First-principles data

PBEsol gives a CaZr5N6(010) slab [#12] (14.6 Å slab) a work function Φ of 2.88 eV. r2SCAN+D3(BJ) predicts that hafnium titanate (HfTiO4) [#109] has a heat of formation of -3.55 eV per atom. In the lab, HfTiO4 (orthorhombic alpha-PbO2 type, disordered, Pbcn) shows a formation enthalpy of -2034 kJ/mol, or -3.513 eV/atom (powder, 298 K, oxide-melt solution calorimetry with tabulated oxide enthalpies). r2SCAN predicts that a BaAu2GaSi(100) slab [#129] (4.5 Å slab) has a surface formation energy of 0.67 J/m². r2SCAN+D3(BJ)+SOC predicts that a Ga5AlN3Sb3(010) slab [#8] (5.6 Å slab) (remark: doubtful: it includes the strain energy of another functional's geometry) has a surface formation energy of 0.71 J/m². PET-OMAD-S+D3(BJ) (machine-learned potential) predicts that a two-dimensional structure of digallium pentatelluride (Ga2Te5) [#12] (1L nanosheet) has a heat of formation of -0.01 eV per atom. HSE06 gives a Ta5Mn4Rh(110) slab [#123] (8.5 Å slab) an electronic DOS in a window of about ±0.2 eV centered on the Fermi energy of 0.442 states/eV per atom. HSE06 gives the (100) surface of HfPtPdCu [I-4m2] (4.0 Å film) an electronic DOS in a window of about ±0.2 eV centered on the Fermi energy of 0.604 states/eV per atom. r2SCAN predicts that a neutral Co vacancy (next to 4 Ag, 4 Co and 4 Nb) in TiNbCo4Ag2 [P-4m2] (32-atom cell) (remark: doubtful) has an electronic DOS in a window of about ±0.4 eV centered on the Fermi energy of 0.712 states/eV per atom, a DOS spin polarization near E_F of -16.04 %, a net magnetic moment of the simulation cell (spin only) of 3.655 μB and a max. atomic spin moment m_s of 1.435 μB. r2SCAN predicts that a CuInSn(101) slab [#131] (3.6 Å slab) has an electronic DOS in a window of about ±0.2 eV centered on the Fermi energy of 0.465 states/eV per atom. r2SCAN predicts that Pt6BSi17P12 [#1] has a unit-cell parameter a of 8.348 Å, a b of 9.153 Å and a c of 9.508 Å. HSE06 predicts that a neutral Ge vacancy in Ti3Ni3Ge2Si [P-62m] (27-atom cell, from the pure elements) (remark: doubtful: it includes the strain energy of another functional's geometry) has an E_form of 3.66 eV. PBEsol gives Cu6InSn [P-6m2] a lowest zone-center optical phonon frequency (negative if imaginary) of 83.63 cm-1.